Calculated properties

Task: estimate the r2SCAN+D3(BJ)-ATM result for the (010) surface of SrCa5S6 (C2/m) (12.1 Å film).
Answer: calculated energy gap 2.4 eV

Q: What does DFT-HSE06 give for the (100) surface of Ga5P4Sb (I-4) (4.4 Å film)?
A: The calculated energy gap is 0.0 eV.

Task: estimate the PBEsol+DMFT result for ZrFe3B2 (P6/mmm).
Answer: calculated energy gap 0.0 eV

Task: estimate the r2SCAN+D3(BJ) result for strontium zincate (P3₁21).
Answer: calculated energy gap 2.8 eV
Experiment gives SrZnO2 (Pnma) a band gap of 3.95 eV (nanostructure, optical absorption edge).

Q: What does DFT-HSE06 give for Pb₂Cs₂I₃Br₃ (Pmc2₁)?
A: The calculated energy gap is 3.4 eV.
In experiments on Pb2Cs2I3Br3 (alloy, Pnma), the band gap is 2.17 eV (film, 295 K, optical absorption).

Q: What does mBEEF give for Cu₅Au(100) (Cmmm) (11.0 Å thin film)?
A: The calculated energy gap is 0.0 eV.

Q: What does DFT-r2SCAN give for Ga₂BP₂As (I4̄m2)?
A: The calculated energy gap is 0.7 eV.

Q: What does DFT-HSE06 give for Ag₄PdCa₅(101) (P4/mmm) (7.1 Å thin film)?
A: The calculated energy gap is 0.0 eV.

Task: estimate the r2SCAN+D3(BJ) result for a sheet of PdSnSe4 (C2/m) (1 layer).
Answer: calculated energy gap 0.7 eV

Q: What does GW (G₀W₀@r2SCAN) give for Al₈P₅Bi₃ (Pm)?
A: The calculated energy gap is 0.6 eV.

Q: What does DFT-PBEsol give for Al₂Ga₃InAs₆ (C2)?
A: The calculated energy gap is 0.7 eV.

Q: What does DFT-HSE06 give for Mo₂WTaP₄(112̄0) (P3m1) (6.4 Å thin film)?
A: The calculated energy gap is 0.0 eV.

Q: What does DFT-HSE06 give for ZnMgSr₂(112̄0) (R3m) (4.7 Å thin film)?
A: The calculated energy gap is 0.0 eV.

Task: estimate the DFT-HSE06 result for Sn₃NiIr₇Ge (Cm).
Answer: calculated energy gap 0.0 eV

Q: What does HISS give for dicalcium nitride hydride (R3̄m)?
A: The calculated energy gap is 3.4 eV.

Task: estimate the HSE03 result for SnPb₃S₄ (C2/m).
Answer: calculated energy gap 0.4 eV